First-principles data

* Zr2MnIn2S6 in C2/m, neutral missing Zr atom (v_Zr), 33-atom supercell: HSEsol (remark: not the ground state; doubtful: the moment doesn't fit the electron count, so bands are partly filled on this k-mesh) computed maximum gap around the Fermi energy 0.487 eV, computed energy gap between occupied and unoccupied states 0.000 eV, total spin moment ms of the cell 11.25 μB, maximum local spin moment 4.296 μB
* clinopyroxene MgGeO3 in C2/c, Pb replacing Mg (Pb_Mg) (site 1 of 2), 25% Pb doping: hybrid DFT (HSE06) computed maximum gap around the Fermi energy 3.734 eV, computed energy gap between occupied and unoccupied states 3.734 eV [experimental value: undoped MgGeO3 (Pbca): optical gap 5.68 eV (polycrystal, 295 K, diffuse reflectance)]
* β-TaNO in P2_1/c, P replacing N (P_N), substitution level 1/16: DFT (PBEsol) (remark: doubtful: the cell isn't fully relaxed) computed maximum gap around the Fermi energy 1.124 eV, computed energy gap between occupied and unoccupied states 1.124 eV [experimental value: undoped TaNO (P21/c): band gap 2.4 eV]
* In2Al2NP3 in Pmm2: HSE03 computed maximum gap around the Fermi energy 0.663 eV, computed energy gap between occupied and unoccupied states 0.663 eV